First-principles data

Compound & Symmetry & Case & Method & Calculated smallest direct gap [eV] & observed \\
\hline
SnGeSiS$_6$ & Cc, #9 & - & HSE06@PBE & 2.959 & - \\
ScHO2 & Cmc21 & at 4 GPa & LDA & 4.411 & - \\
MgZn$_3$Te$_4$ & I$\bar{4}$2m, #121 & uniaxial strain ∥ [110]: -0.8% & HSE06@PBE & 2.305 & unstrained MgZn3Te4 (alloy, F-43m): band gap = 2.4 eV (UV-vis-NIR transmittance) \\
zinc-blende AlP & - & - & HSE06@PBE & 4.186 & smallest direct gap = 3.62 eV \\